Computed values

| Formula | Space group | System | Functional | Remark | Result | measured |
|---|---|---|---|---|---|---|
| CdHg2SeTe2 | P3m1, #156 | (11-20) facet, 4.6 Å thin film | r²SCAN+rVV10 | - | E_vac − E_VBM 5.44 eV | - |
| PbCSi6 | R3m | - | GFN1-xTB (tight binding) | - | calculated band gap 0.00 eV | - |
| MgZn2O3 | P3m1 | - | GGA-PBEsol | - | calculated maximum gap around the Fermi energy 1.144 eV; calculated energy of the lowest unoccupied state relative to the highest occupied state 1.144 eV | MgZn2O3 (alloy, P63mc): band gap = 3.99 eV (film, optical transmission) |
| BiScSTe2 | R3m, #160 | 2D slab, 1 ML | HSE | doubtful | E_vac − E_VBM 6.15 eV | - |